ordered Cd₀.₂Zn₀.₈Se in #160, biaxial ε∥ = -2.25%, (0001) plane | revM11 (remark: doubtful: the k-mesh, or the interpolation on it, may be too coarse) | computed E_gap 7.76 eV [observed: Cd0.2Zn0.8Se (alloy, zincblende, F-43m): band gap 2.37 eV (film, 300 K, spectroscopic ellipsometry)]
ordered Ge₀.₃Si₀.₇ in #44, [010] axis strained uniaxially by +1% | r²SCAN+rVV10 | elastic strain energy 1.049 meV per atom | applied uniaxial stress (σ > 0 for tension) 1.615 GPa
Al₂Au₂CaSr in #164 | SevenNet-0 (machine-learned potential) | frequency of the lowest Γ-point optical mode (negative values denote imaginary frequencies) 46.86 cm-1
ordered AlP₀.₈As₀.₂ in #119 | PBEsol | frequency of the lowest Γ-point optical mode (negative values denote imaginary frequencies) 83.82 cm-1 | ⟨ε∞⟩ 8.576 | lattice thermal conductivity at 300 K, averaged over x, y and z 40.44 W/mK | phonon thermal conductivity perpendicular to the c-axis at 300 K 47.48 W/mK | average lattice thermal conductivity of the isotopically pure crystal at 300 K 40.44 W/mK | long-wavelength refractive index n∞ averaged over polarisation directions 2.929
Sr2PdPtAs2 in Pc | r²SCAN | average distance d_avg from Pt to the 3 nearest atoms 2.483 Å | average distance d_avg from Pd to the 3 nearest atoms 2.509 Å
Pt₂TiS₂Se₄ in #156, pressure: 4 GPa | BEEF-vdW | near-Fermi-level density of states (DOS, window half-width ≈ 0.2 eV) 0.270 states/eV per atom
CuTi₃ in #223 | r²SCAN | near-Fermi-level density of states (DOS, window half-width ≈ 0.2 eV) 1.125 states/eV per atom | G_Hill 54.42 GPa | VRH Young's modulus 143.3 GPa | C11 226.4 GPa | C12 81.99 GPa | C44 44.98 GPa
MgCsAs in #129 | r²SCAN | cell parameter a 4.635 Å | c-axis length 8.688 Å | mass density 4.131 g/cm^3 | average distance from each atom to its closest neighbor 3.040 Å
AlInB₂As₄ in #25, lattice fixed to that of InAlB₂P₄ | evGW@r²SCAN | computed E_gap 0.64 eV
Nb2Ni3RhAl6 in I4mm, at 5 GPa | PET-MAD-S 1.6 (machine-learned potential) | cell volume per atom 13.3 Å³ per atom
SrPdO3 in Cmcm | PBEsol | formation energy per atom -1.52 eV atom⁻¹
GaInLi₂O₄ in #82, pressure: 3 GPa | PBEsol | cell volume per atom 11.4 Å³ per atom
KSbF6 in Fm-3m | PET-MAD-S 1.6 (machine-learned potential) | C11 51.56 GPa | C12 0.47 GPa | C44 0.27 GPa
BeMgGe₂P₄ in #82, biaxial ε∥ = -3.6%, (001) plane | HSE06 | computed E_gap 1.68 eV
RhAg₂KF₆ in #148 | r²SCAN (remark: without LO-TO splitting) | maximum zone-center phonon frequency (no LO-TO splitting) 521 cm-1
MgCaTe₂ in #166 | r²SCAN | mass density 4.521 g/cm^3 | average distance from each atom to its closest neighbor 3.045 Å | cell parameter a 4.356 Å | c-axis length 21.43 Å | mean distance between the tellurium site and the 6 closest atoms 3.087 Å
TaB₃ in #12 | PBEsol (remark: without LO-TO splitting) | maximum zone-center phonon frequency (no LO-TO splitting) 945 cm-1
Zn₂Hg₂Cd₃Se₇ in #160 | r²SCAN | formation energy per atom -0.62 eV atom⁻¹
AlRu₃Nb₄ in #123 | PBEsol (remark: without LO-TO splitting) | maximum zone-center phonon frequency (no LO-TO splitting) 299 cm-1
ordered Cs₁.₅Na₁.₅P in #166 | r²SCAN | electron band mass 0.20 m0
L12 Al₃Ti in #221 | PBEsol (remark: without LO-TO splitting) | maximum zone-center phonon frequency (no LO-TO splitting) 352 cm-1
Al₂MgS₄ in #166 | MACE-MPA-0+D3(BJ) (machine-learned potential) | formation energy per atom -1.28 eV atom⁻¹
Cd4Zn2Se5Te in Cm | PET-OMat-S (machine-learned potential) | G_Hill 17.72 GPa | VRH Young's modulus 47.05 GPa | Poisson's ratio νH in the Hill approximation 0.328 | longitudinal wave velocity of the polycrystalline aggregate 3.607 km/s | polycrystalline shear wave velocity 1.827 km/s | ΘD (elastic) 199.0 K
1T-PdSe2 in P-3m1 | LDA | frequency of the lowest Γ-point optical mode (negative values denote imaginary frequencies) 117.9 cm-1
Cd₃MgS₂Se₂ in #6 | r²SCAN+rVV10 | electron band mass 0.16 m0
PdNb in #51 | HISS (remark: without LO-TO splitting) | maximum zone-center phonon frequency (no LO-TO splitting) 224 cm-1
RuV₂NbN₄ in #156 | r²SCAN | computed E_gap 0.00 eV
Ti₂SrCa₂O₇ in #139 | r²SCAN | frequency of the lowest Γ-point optical mode (negative values denote imaginary frequencies) 51.12 cm-1 | ⟨ε∞⟩ 4.941 | long-wavelength refractive index n∞ averaged over polarisation directions 2.223 | Δn (ne − no) -0.016
GaPdAg in #187 | PET-OMat-S (machine-learned potential) | cell volume per atom 16.4 Å³ per atom
ScSi in #63, lattice fixed to that of YSi | r²SCAN | frequency of the lowest Γ-point optical mode (negative values denote imaginary frequencies) 148.7 cm-1
FeScB₂O₆ in #148 | PET-OMat-S (machine-learned potential) (remark: not the ground state) | G_Hill 87.30 GPa | VRH Young's modulus 223.0 GPa | C11 348.2 GPa | C12 123.7 GPa | C13 96.40 GPa | C33 219.0 GPa
GaPtLaZn₂ in #107 | mBEEF | near-Fermi-level density of states (DOS, window half-width ≈ 0.2 eV) 0.597 states/eV per atom